DFT results

formula & symmetry & functional & atomic volume [Å3/atom] & lab value \\
\hline
Co$_{3}$FeLu$_{2}$ & P4$_{3}$32, cubic & r2SCAN & 15 & - \\
LiCa2Al & Fm-3m & r2SCAN & 28 & - \\
BaLaSiN3 & Cmce & r2SCAN & 16 & - \\
L12 LaSn3 & Pm-3m & r²SCAN+rVV10 & 27 & volume = 27.34 Å³/atom (diffraction) \\
HfTe$_{5}$ & Pmmn, orthorhombic & vdW-DF3-opt2 & 34 & HfTe5 (Cmcm): volume = 32.95 Å³/atom (diffraction) \\
AlCu$_{2}$BTe$_{4}$ & I-4, tetragonal & r2SCAN & 24 & - \\
Ti$_{2}$O$_{3}$ & Pbca, orthorhombic & r²SCAN+U & 11 & Ti2O3 (R-3c): volume = 10.53 Å³/atom (diffraction) \\
AgAlSeS & Cc & HSE06 & 23 & - \\